DFT results

When iridium at the aluminum position (IrAl) in chalcopyrite copper aluminium disulphide (sublattice concentration 1/8) is calculated with DFT-r2SCAN, the lattice constant a is 5.281 Å, the lattice constant c is 10.54 Å, the mean distance from the doped site to its 4 nearest neighbours is 2.307 Å and the change in volume per atom is 0.017 %. When hexagonal ZnKP (P63/mmc) is calculated with DFT-HSE06, the lattice constant a is 4.092 Å, the lattice constant c is 10.24 Å, the density is 3.031 g/cm³, the mean distance to the nearest neighbour is 2.736 Å and the shortest distance between two atoms is 2.362 Å. Experimentally, it has a = 4.09, c = 10.14 Å (diffraction). When nickel at the gold position (NiAu) in tetragonal Cd2Au4Ca (I4/mmm) (sublattice concentration 1/16) is calculated with DFT-r2SCAN, the lattice constant a is 7.121 Å, the lattice constant c is 5.537 Å, the mean distance from the doped site to its 11 nearest neighbours is 2.920 Å and the change in volume per atom is -1.260 %. We ran DFT-r2SCAN on tetragonal Ga2CuPtCa (I-4m2) and found that its lattice constant a is 4.182 Å and its lattice constant c is 10.40 Å. When molybdenum at the silver position (MoAg) (3-fold site) in cubic Ag4TeO4S (P213) (sublattice concentration 1/16) is calculated with DFT-r2SCAN, the lattice constant a is 8.771 Å, the mean distance from the doped site to its 3 nearest neighbours is 2.258 Å and the change in volume per atom is 1.089 %. When carbon at the oxygen position (CO) (site 1 of 4) in orthorhombic Sn2Sr3O7 (Cmcm) (sublattice concentration 1/14) is calculated with DFT-HSE06, the lattice constant a is 20.66 Å, the lattice constant b is 5.839 Å, the lattice constant c is 5.764 Å, the mean distance from the doped site to its 2 nearest neighbours is 2.149 Å and the change in volume per atom is 2.499 %. When hexagonal Pt3V (P63/mmc) is calculated with DFT-r2SCAN, the lattice constant a is 5.504 Å and the lattice constant c is 4.491 Å. We ran r2SCAN+D3(BJ) on rhombohedral TiSe2O6 (R3) and found that its lattice constant a is 4.903 Å. We ran DFT-r2SCAN on zinc at the manganese position (ZnMn) in cubic AlCo2Mn (Fm-3m) (sublattice concentration 1/8) and found that its lattice constant a is 5.680 Å, its mean distance from the doped site to its 8 nearest neighbours is 2.441 Å and its change in volume per atom is 0.992 %. We ran DFT-PBEsol on tetragonal HoNaRb2F6 (I4/m) and found that its lattice constant a is 6.213 Å and its lattice constant c is 8.922 Å. We ran DFT-HSE06 on Zn7S6Te (Cm) and found that its lattice constant a is 16.98 Å, its lattice constant b is 3.914 Å and its lattice constant c is 9.570 Å. When orthorhombic Ni3Pd2Co2 (Imm2) is calculated with DFT-r2SCAN, the lattice constant a is 2.581 Å, the lattice constant b is 3.593 Å, the lattice constant c is 18.12 Å, the density is 10.01 g/cm³, the mean distance to the nearest neighbour is 2.482 Å and the shortest distance between two atoms is 2.374 Å. We ran DFT-r2SCAN on CsCl-type cobalt monosilicide (Pm-3m) and found that its lattice constant a is 2.763 Å. When orthorhombic AlZnV4C2 (Amm2) is calculated with DFT-r2SCAN, the lattice constant a is 13.04 Å, the lattice constant b is 2.897 Å, the lattice constant c is 5.017 Å, the density is 5.609 g/cm³, the mean distance to the nearest neighbour is 2.181 Å and the mean distance from V to its 3 nearest neighbours is 2.002 Å. We ran DFT-PBEsol on Sc substituting for Hf in Hf2Fe3Al (P63/mmc) (1 in 12) and found that its lattice constant a is 4.951 Å, its lattice constant c is 7.947 Å, its mean distance from the doped site to its 16 nearest neighbours is 2.916 Å and its change in volume per atom is -0.041 %. We ran DFT-HSE06 on vanadium at the bismuth position in trigonal Bi2SrO6 (P-31m) (sublattice concentration 1/6) and found that its lattice constant a is 5.456 Å, its lattice constant c is 5.386 Å, its mean distance from the doped site to its 6 nearest neighbours is 1.879 Å and its change in volume per atom is -3.169 %.